When ZnB2S4 in Pc is calculated with DFT (r2SCAN), the magnetic moment is 0.00 μB/atom.

We ran r²SCAN+U on Co$_{2}$Ag$_{3}$F$_{7}$ in P1 and found that its largest atomic moment is 2.62 μB, its magnetisation is 0.00 T and its lead of parallel spins over the best other order is -4 meV per magnetic atom.

We ran DFT (r2SCAN) on BiTi$_{3}$ in Cmcm and found that its formation energy is -0.15 eV/atom.

We ran DFT (r2SCAN) on Cd$_{3}$Li$_{6}$As$_{4}$ in R3m and found that its formation energy is -0.64 eV/atom.

When Mg$_{2}$BaAs$_{2}$ in I4/mmm is calculated with HSEsol, the calculated least direct gap is 1.57 eV, the density is 4.45 g/cm³ and the energy above competing phases is 36 meV/atom.

When V$_{6}$Ta$_{2}$Ti in I4$_{1}$/amd is calculated with DFT-PBE, the formation energy is -0.04 eV/atom.

In the lab, Gd2OS2 (P21/c) shows a volume of 19.89 Å³/atom (293 K, diffraction). When Gd2OS2 in P21/c is calculated with DFT (r2SCAN), the volume is 20.0 Å³/atom.

When RhCrLa$_{2}$O$_{6}$ in I4/m is calculated with DFT-PBE, the largest atomic moment is 2.24 μB, the magnetisation is 0.29 T, the size of the spin polarisation at Fermi level is 100 % and the lead of parallel spins over the best other order is 0.0 meV per magnetic atom.

When Nb$_{2}$LiO$_{4}$ in Pnnm is calculated with DFT (r2SCAN), the formation energy is -2.58 eV/atom.

When Ru3IrSi2 in P4/mmm is calculated with DFT-PBE, the bulk modulus is 277 GPa.

When γ-cesium lead iodide is calculated with r²SCAN+rVV10, the share of Pb s in the valence edge is 21 %.

When double perovskite MoMgBa$_{2}$O$_{6}$ (gap: G0W0) is calculated with G0W0@r²SCAN, the calculated least direct gap by G0W0, before the exciton is 3.86 eV.

When tavorite lithium manganese hydroxyphosphate is calculated with DFT (r2SCAN), the largest atomic moment is 3.33 μB, the magnetisation is 0.00 T and the lead of parallel spins over the best other order is -5 meV per magnetic atom.

We ran DFT-PBE on LiY2FeO6 in P21/c and found that its largest atomic moment is 2.18 μB, its magnetisation is 0.00 T and its lead of parallel spins over the best other order is -10 meV per magnetic atom.

When Zn$_{3}$Au$_{2}$K in P6/mmm is calculated with DFT (r2SCAN), the magnetic moment is 0.00 μB/atom.

When La2MgSi2 in P4/mbm is calculated with DFT-PBEsol, the volume is 24.5 Å³/atom.